With r²SCAN+rVV10, we obtain for CdIn₂As₂Te in P3m1 an E_f of -0.38 eV/atom.
With DFT-r2SCAN, we obtain for CsLuAu₂Sb₂ in P6₃/mmc a density of 8.67 g/cm^3, an E_hull (compound itself excluded from the hull) of 5 meV atom⁻¹, a cohesive energy of 3.57 eV/atom and a DOS at the Fermi level of 0.48 per eV per atom.
Calculations on a Ta₃V₃C(331) slab in Fd3̄m with DFT-r2SCAN yield a surface energy of 3.13 J/m2.
Calculations on Ag₂HgSnTe₄ in I4̄2m with r²SCAN+rVV10 yield an E_f of -0.14 eV/atom.
With DFT-r2SCAN, we obtain for HfTi2WC4 in P63/mmc an atomic volume of 10.7 Å³/atom.
Calculations on a neutral O vacancy in Zr2TeO6 in P21/c (O-rich) with DFT-r2SCAN yield a defect formation enthalpy ΔH_f of 2.80 eV.
With DFT-r2SCAN, we obtain for the (110) surface of K2HfO3 in Cmcm a surface energy of 0.42 J/m2.
With r²SCAN+rVV10, we obtain for GeNb₃S₆ in P6₃22 an atomic volume of 19.5 Å³/atom. In the lab, GeNb3S6 (P63/mcm) shows a volume of 19.47 Å³/atom (diffraction).